In the lab, CrSb (P63/mmc) shows a volume of 19.88 Å³/atom (diffraction).
Task: estimate the DFT-PBE result for zinc-blende chromium antimonide.
Answer: mean atomic volume 28.8 Å³/atom

Task: estimate the DFT-PBE result for cubic RhAl3 (Pm-3m).
Answer: density of states N(E) averaged over approximately EF ± 0.2 eV 0.326 states/eV per atom, mean Fermi speed 5.993 10⁵ m/s, Hill-averaged shear modulus GH 45.33 GPa, Young's modulus (Voigt–Reuss–Hill average) 122.6 GPa, elastic stiffness coefficient c11 203.8 GPa and elastic stiffness coefficient c12 104.9 GPa

Measurements on unstrained Fe0.5Ni0.5 (alloy, Fm-3m) find an ordered moment of 2.54 μB (single crystal, for Fe, 300 K, disordered, neutron scattering).
Task: estimate the DFT-PBE result for NiFe (R-3m) (+0.5% uniaxial strain along [0001]).
Answer: density of states N(E) averaged over approximately EF ± 0.2 eV 0.824 states/eV per atom, mean Fermi speed 3.766 10⁵ m/s, spin polarisation near the Fermi level -58.64 % and maximum local spin moment 2.568 μ_B

When HfO2 (phase not stated) is measured, the band gap is 6.0 eV (gate dielectric).
Q: What does GW (G0W0 from PBE) give for t-hafnium oxide (at 8 GPa)?
A: The calculated band gap Eg is 6.27 eV.

Q: What does DFT-PBEsol give for GdYN2 (P-6m2) (remark: doubtful: the gap is so narrow that the bands may be crossed or inverted)?
A: The calculated band gap Eg is 0.07 eV.

Q: What does mBJ give for rhombohedral MgZn3S3Se (R3m)?
A: The hole conductivity effective mass (directional harmonic mean) is 0.561 m0.

Task: estimate the revPBE result for TiVGe2 (Cmmm) (remark: doubtful: it includes the strain energy of another functional's geometry).
Answer: ΔEf -0.19 eV per atom

Task: estimate the HSE06@PBE result for orthorhombic Ga2Al2SbAs3 (Fmm2) (at 2 GPa).
Answer: calculated band gap Eg 1.34 eV

Task: estimate the DFT-PBE result for WC-type niobium nitride (remark: without LO-TO splitting).
Answer: maximum zone-center phonon frequency (no LO-TO splitting) 516 cm^-1

Task: estimate the PET-OMat-S+D3(BJ) (machine-learned potential) result for rhombohedral Cd4SSeTe2 (R3m) (+4.5% biaxial strain in the (0001) plane, other dimensions held).
Answer: strain energy 35.56 meV/atom and mean in-plane stress σ∥ (positive = tensile) 3.734 GPa

Q: What does PW91 give for B2 ruthenium aluminide (remark: without LO-TO splitting)?
A: The maximum zone-center phonon frequency (no LO-TO splitting) is 305 cm^-1.

Task: estimate the DFT-PBEsol result for tetragonal NaLiFe2Sb2 (P4mm) (on the lattice of NaLiFe2As2).
Answer: total magnetic moment per atom 0.42 Bohr magnetons per atom